First-principles data

We ran PBEsol on HSE06 bands + SOC on 3C-silicon carbide (biaxially strained by -2.4% in the (001) plane) and found that its directionally averaged electron mobility at 300 K is 2466 cm2/V·s, its electron mobility μ_n (avg. in strained plane, T = 300 K) is 2123 cm2/V·s, its μ_e at 300 K (⊥ strained plane) is 3151 cm2/V·s, its μ_h (300 K, directional average) is 271.1 cm2/V·s, its 300 K average hole mobility in the plane of the applied strain is 289.6 cm2/V·s and its hole mobility perpendicular to the strained plane at 300 K is 234.1 cm2/V·s. When unstrained SiC (3C, F-43m) is measured, the electron mobility is 1000 cm²/(V s) (300 K, Hall mobility) and the hole mobility is 40 cm²/(V s) (300 K, maximum). When cesium auride (space group Pm-3m) (biaxially strained by +2.4% in the (110) plane) is calculated with PBEsol on HSE06 bands + SOC, the directionally averaged electron mobility at 300 K is 140.0 cm2/V·s, the electron mobility μ_n (avg. in strained plane, T = 300 K) is 140.7 cm2/V·s, the μ_e at 300 K (⊥ strained plane) is 138.7 cm2/V·s, the μ_h (300 K, directional average) is 285.2 cm2/V·s, the 300 K average hole mobility in the plane of the applied strain is 276.9 cm2/V·s and the hole mobility perpendicular to the strained plane at 300 K is 301.8 cm2/V·s. We ran PBEsol on HSE06 bands + SOC on cubic aluminum antimonide (applied [001]–[110] shear of +1.8%) and found that its directionally averaged electron mobility at 300 K is 272.3 cm2/V·s and its μ_h (300 K, directional average) is 795.1 cm2/V·s. As measured, unstrained AlSb (F-43m) has an electron mobility of 200 cm²/(V s) (295 K, Hall mobility). As measured, unstrained AlSb (zincblende, F-43m) has a hole mobility of 0.04 m²/(V s) (298 K). We ran PBEsol on HSE06 bands + SOC on rutile stannic oxide and found that its directionally averaged electron mobility at 300 K is 346.9 cm2/V·s, its electron mobility perpendicular to the c axis at 300 K is 298.4 cm2/V·s, its electron mobility along the c axis at 300 K is 443.9 cm2/V·s, its electron mobility μ_n (avg. in strained plane, T = 300 K) is 298.4 cm2/V·s and its μ_e at 300 K (⊥ strained plane) is 443.9 cm2/V·s. In the lab, SnO2 (P42/mnm) shows an electron mobility of 240 cm²/(V s) (approximate), an electron mobility of 240 cm²/(V s) (rutile, highest reported, undoped) and an electron mobility of 250 cm²/(V s) (n-type). When ScAl2N3 (space group I-4m2) is calculated with PBEsol on HSE06 bands + SOC, the directionally averaged electron mobility at 300 K is 457.8 cm2/V·s, the electron mobility perpendicular to the c axis at 300 K is 474.2 cm2/V·s, the electron mobility along the c axis at 300 K is 425.0 cm2/V·s, the μ_h (300 K, directional average) is 21.11 cm2/V·s, the 300 K ab-plane hole mobility μ_h is 18.31 cm2/V·s and the 300 K hole mobility along the crystallographic c axis is 26.73 cm2/V·s. When wurtzite cadmium(II) sulfide (space group P63mc) is calculated with PBEsol on HSE06 bands + SOC, the directionally averaged electron mobility at 300 K is 385.7 cm2/V·s, the electron mobility perpendicular to the c axis at 300 K is 394.4 cm2/V·s, the electron mobility along the c axis at 300 K is 368.1 cm2/V·s, the μ_h (300 K, directional average) is 25.03 cm2/V·s, the 300 K ab-plane hole mobility μ_h is 27.67 cm2/V·s and the 300 K hole mobility along the crystallographic c axis is 19.75 cm2/V·s. As measured, it has an electron mobility of 0.034 m²/(V s) (300 K, pure), an electron mobility of 265 cm²/(V s) (in the basal plane, 295 K, drift mobility, time of flight), an electron mobility of 300 cm²/(V s) (298 K), a hole mobility of 50 cm²/(V s) (wurtzite, 300 K), a hole mobility of 15 cm²/(V s) (in the basal plane, 295 K, drift mobility, time of flight) and a hole mobility of 50 cm²/(V s) (hexagonal, 300 K, highest reported). When cubic zinc telluride is calculated with PBEsol on HSE06 bands + SOC, the directionally averaged electron mobility at 300 K is 1413 cm2/V·s and the μ_h (300 K, directional average) is 166.2 cm2/V·s. When it is measured, the electron mobility is 340 cm²/(V s) (sphalerite, 298 K) and the hole mobility is 0.01 m²/(V s) (300 K, p-type). When rock-salt SrSe (space group Fm-3m) (+2.25% shear strain between [001] and [110]) is calculated with PBEsol on HSE06 bands + SOC, the directionally averaged electron mobility at 300 K is 53.74 cm2/V·s. We ran PBEsol on HSE06 bands + SOC on wurtzite boron phosphide (space group P63mc) (biaxially strained by -2.4% in the (11-20) plane) (remark: doubtful) and found that its directionally averaged electron mobility at 300 K is 900.0 cm2/V·s, its electron mobility μ_n (avg. in strained plane, T = 300 K) is 323.2 cm2/V·s, its μ_e at 300 K (⊥ strained plane) is 2054 cm2/V·s and its hole mobility perpendicular to the strained plane at 300 K is 2999 cm2/V·s. Experimentally, unstrained BP (F-43m) has an electron mobility of 40 cm²/(V s) (300 K). Experimentally, unstrained BP (zincblende, F-43m) has a hole mobility of 500 cm²/(V s) (300 K, heavy holes). We ran PBEsol on HSE06 bands + SOC on antifluorite Na2S (space group Fm-3m) and found that its directionally averaged electron mobility at 300 K is 83.53 cm2/V·s. We ran PBEsol on HSE06 bands + SOC on GaScN2 (space group R3m) and found that its directionally averaged electron mobility at 300 K is 807.7 cm2/V·s, its electron mobility perpendicular to the c axis at 300 K is 890.9 cm2/V·s, its electron mobility along the c axis at 300 K is 641.2 cm2/V·s, its μ_h (300 K, directional average) is 32.02 cm2/V·s, its 300 K ab-plane hole mobility μ_h is 42.31 cm2/V·s and its 300 K hole mobility along the crystallographic c axis is 11.45 cm2/V·s. We ran PBEsol on HSE06 bands + SOC on cubic cadmium telluride and found that its directionally averaged electron mobility at 300 K is 1290 cm2/V·s, its electron mobility along the stress direction at 300 K is 1290 cm2/V·s, its electron mobility μ_e at 300 K averaged over directions normal to the stress axis is 1290 cm2/V·s, its μ_h (300 K, directional average) is 102.8 cm2/V·s, its hole mobility along the stress direction at 300 K is 102.8 cm2/V·s and its μ_p (⊥ stress, avg., 300 K) is 102.8 cm2/V·s. In the lab, it shows an electron mobility of 1050 cm²/(V s) (zincblende, 300 K, high purity) and a hole mobility of 100 cm²/(V s) (300 K, undoped). When GaAlN2 (space group P4/mmm) (-1.5% uniaxial strain along [110]) is calculated with PBEsol on HSE06 bands + SOC, the directionally averaged electron mobility at 300 K is 938.4 cm2/V·s, the electron mobility along the stress direction at 300 K is 875.2 cm2/V·s, the electron mobility μ_e at 300 K averaged over directions normal to the stress axis is 970.0 cm2/V·s, the μ_h (300 K, directional average) is 67.59 cm2/V·s, the hole mobility along the stress direction at 300 K is 106.0 cm2/V·s and the μ_p (⊥ stress, avg., 300 K) is 48.37 cm2/V·s. Measurements on Al0.5Ga0.5N (alloy, P63mc) find an electron mobility of 33.6 cm²/(V s) (film, doped, 1.4e+18 carriers per cm³, 295 K, Hall mobility, van der Pauw Hall effect). Measurements on Al0.5Ga0.5N (alloy, wurtzite, P63mc) find a hole mobility of 2.7 cm²/(V s) (film, 2.2e+17 carriers per cm³, p-type, Mg-doped, on AlN/sapphire template). We ran PBEsol on HSE06 bands + SOC on zinc-blende AlAs (space group F-43m) and found that its directionally averaged electron mobility at 300 K is 459.9 cm2/V·s and its μ_h (300 K, directional average) is 188.4 cm2/V·s. When it is measured, the electron mobility is 280 cm²/(V s) (300 K, weak doping limit) and the hole mobility is 105 cm²/(V s) (300 K). We ran PBEsol on HSE06 bands + SOC on w-BN (space group P63mc) (at 10 GPa) and found that its directionally averaged electron mobility at 300 K is 3148 cm2/V·s, its electron mobility perpendicular to the c axis at 300 K is 2807 cm2/V·s, its electron mobility along the c axis at 300 K is 3832 cm2/V·s, its μ_h (300 K, directional average) is 569.7 cm2/V·s, its 300 K ab-plane hole mobility μ_h is 634.1 cm2/V·s and its 300 K hole mobility along the crystallographic c axis is 441.0 cm2/V·s. In the lab, BN (cubic, F-43m) shows a hole mobility of 500 cm²/(V s) (5e+18 carriers per cm³, Hall mobility, p-type) and a hole mobility of 500 cm²/(V s) (300 K, p-type, acceptor concentration 5e18 cm-3). In the lab, BN (cubic, F-43m) at ambient pressure shows an electron mobility of 200 cm²/(V s) (300 K). In the lab, BN (zincblende, F-43m) shows an electron mobility of 200 cm²/(V s) (n-type, highest achieved, donor density 6e16 cm-3). We ran PBEsol on HSE06 bands + SOC on AlBN2 (space group Cm) and found that its directionally averaged electron mobility at 300 K is 147.4 cm2/V·s, its electron mobility μ_n (avg. in strained plane, T = 300 K) is 170.3 cm2/V·s and its μ_e at 300 K (⊥ strained plane) is 101.7 cm2/V·s.